With PBEsol, we obtain for the neutral zinc self-interstitial in Zn₃SbI₃ in Pm (28 atoms per supercell, pure elements as reference) a formation energy of 1.48 eV.

With PBEsol+DMFT, we obtain for niobium incorporated on the tin sublattice in Sn₂Co in I4/mcm (Nb doping level: 25%) a largest screened d-shell local moment in the paramagnetic phase of 0.178 μB and a max. d-shell μ_inst of 1.726 μB.

With PBEsol, we obtain for K2TeI2Br2 in Fmmm a hole effective mass mh* harmonically averaged over directions of 1.671 m_0, a Hill-averaged shear modulus GH of 5.07 GPa, an isotropic Young's modulus in the Voigt–Reuss–Hill (VRH) scheme of 13.18 GPa, a largest normal-mode wavenumber at the simulation cell's Brillouin-zone center of 162.8 cm⁻¹, an enthalpy of mixing ΔH_mix from the I4/mmm end members K₂TeI₄ and K₂TeBr₄ of -4.372 meV per atom and a Hill-averaged Poisson ratio of 0.299.

Calculations on a (100) slab of Ra₂GeO₄ in I4/mmm (10.1 Å slab) with r²SCAN yield an EA of 1.85 eV.

With Stillinger-Weber (force field), we obtain for Hg₃SSe₂ in Cmc2₁ a Hill-averaged shear modulus GH of 20.47 GPa, an isotropic Young's modulus in the Voigt–Reuss–Hill (VRH) scheme of 54.81 GPa, a Hill-averaged Poisson ratio of 0.339, a longitudinal wave velocity of the polycrystalline aggregate of 3.222 km s⁻¹, a transverse acoustic velocity vT in polycrystalline form of 1.591 km s⁻¹ and a Debye temperature derived from elastic moduli of 177.0 K.

With BEEF-vdW, we obtain for a neutral hydrogen interstitial defect in ReMo₃S₄Se₄ in Pmm2 (24 atoms per supercell, pure elements as reference) (remark: doubtful: it includes the strain energy of another functional's geometry) a formation energy of 1.54 eV.

Calculations on RuTiScLaO₆ in R3 with OFR2 (remark: doubtful: it includes the strain energy of another functional's geometry) yield an enthalpy of mixing ΔH_mix from the R3 end members LaScTi₂O₆ and LaScRu₂O₆ of -115.8 meV per atom.

With PET-OMat-S (machine-learned potential), we obtain for Ir₃Mn₂CrTi₆ in Cmmm a cell volume per atom of 14.2 Å³/atom.

With PBEsol, we obtain for a (112̄0) slab of ordered Hf₀.₅Ti₀.₅N in R3̄m (9.3 Å slab) a work function Φ of 3.03 eV.

Calculations on zinc incorporated on the copper sublattice in HgCu₂GeS₂Te₂ in Fmm2 (1 of 8 replaced) with HSE03 yield a DOS within ~0.4 eV of EF of 0.128 states/eV per atom.

With r²SCAN, we obtain for a (010) slab of YSbS₃ in P2₁/m (12.2 Å slab) an EA of 3.47 eV.

Calculations on a (0001) slab of Ir in P6₃/mmc (15.5 Å slab) with r2SCAN+SOC yield a DOS within ~0.2 eV of EF of 1.213 states/eV per atom.

Calculations on iridium incorporated on the zinc sublattice in ZnSe (1 of 16 replaced) with PBEsol yield a substitution energy of 3.74 eV.

With rVV10, we obtain for the neutral tantalum self-interstitial in TaHf₃Se₈ in P3̄m1 (36-atom host supercell) a DOS within ~0.4 eV of EF of 0.405 states/eV per atom.

With rMS-RPBEl, we obtain for Ga substituting for Fe in Fe2Al3Si in Fd-3m (1 in 8) (remark: doubtful: it includes the strain energy of another functional's geometry) a substitution energy of 1.61 eV.

Calculations on stillwellite-type PbBPO₅ with HSE06 yield a cell volume per atom of 12.0 Å³/atom. As measured, it has a volume of 11.55 Å³/atom (diffraction).

Calculations on B substituting for Ga in In2GaAlSb4 in P-4m2 (1 in 4) with r²SCAN yield a unit-cell edge length a of 4.450 Å, a c-axis lattice parameter of 25.26 Å, an average nearest-neighbor distance at the 4-coordinate dopant site of 2.378 Å and a relative change in mean atomic volume of -2.500 %.

Calculations on a (110) slab of BiGaPt₂Zr₂ in I4̄2d (8.9 Å slab) with HSE06 yield an ionization energy of 3.97 eV.

With MS-B86bl, we obtain for Sn₃Ti₃Zr₂Hf in Amm2 a cell volume per atom of 20.6 Å³/atom.

With HSE06, we obtain for the (010) surface of ScAlO3 in P21/m (6.5 Å film) an ionization energy of 6.40 eV.

Calculations on a (100) slab of BiCdBaF in P4/nmm (9.3 Å slab) with HSE06 yield a calculated minimum vertical band gap of 0.859 eV.

With r²SCAN, we obtain for ordered In₀.₂₅Ga₀.₂₅Al₀.₅P in Amm2 a calculated widest band gap in the vicinity of the Fermi level of 1.717 eV and a calculated energy of the lowest unoccupied state relative to the highest occupied state of 1.717 eV.

Calculations on a (110)-oriented film of Zn₂ZrMg (~9 Å thick) with PBEsol yield a DOS within ~0.2 eV of EF of 0.672 states/eV per atom.

Calculations on ZrYB₄ in P6/mmm with PET-MAD-S 1.6 (machine-learned potential) yield a minimum optical phonon frequency ω_min at the Γ point (imaginary modes negative) of 181.2 cm⁻¹.

With r²SCAN, we obtain for Lu substituting for Sc in ScNi2Cu4 in I4/mmm (1 in 4) a unit-cell edge length a of 6.119 Å, a c-axis lattice parameter of 4.731 Å, an average nearest-neighbor distance at the 20-coordinate dopant site of 3.015 Å and a relative change in mean atomic volume of 0.835 %.

Calculations on tantalum incorporated on the vanadium sublattice (next to 3 N) in Ga₂V₈C₃N₃ in P3̄m1 (Ta doping level: 12.5%) with r²SCAN yield a DOS within ~0.4 eV of EF of 0.526 states/eV per atom.

With SevenNet-l3i5 (machine-learned potential), we obtain for a (001) slab of Pt₂Mg₅ in C2/c (3.7 Å slab) a γ_surf of 0.90 J/m^2.

With r²SCAN, we obtain for a (110) slab of InPd₂ in C2/m (11.1 Å slab) a work function Φ of 4.38 eV.

With HSE06, we obtain for tin incorporated on the antimony sublattice (site 4 of 4) in AlGa₂PSb₂ in P1 (1 of 12 replaced) a calculated widest band gap in the vicinity of the Fermi level of 0.744 eV and a calculated energy of the lowest unoccupied state relative to the highest occupied state of 0.000 eV.

Calculations on a neutral As interstitial in Ga3Al2N2As3 in Cm (40-atom cell) with HSE12s yield a calculated widest band gap in the vicinity of the Fermi level of 0.400 eV, a calculated energy of the lowest unoccupied state relative to the highest occupied state of 0.400 eV, a net μ_spin per cell of 1 μB and a maximum local spin moment of 0.133 μB.

With r2SCAN+D4, we obtain for a neutral As vacancy (site 6 of 8) in InGa3Al4As8 in Pm (64-atom cell, from the pure elements) (remark: doubtful: it includes the strain energy of another functional's geometry) a formation energy of 4.70 eV.

With r2SCAN+SOC, we obtain for a neutral Ta interstitial in Ba3Sc2TaO9 in P-3m1 (30-atom cell) a DOS within ~0.4 eV of EF of 0.097 states/eV per atom.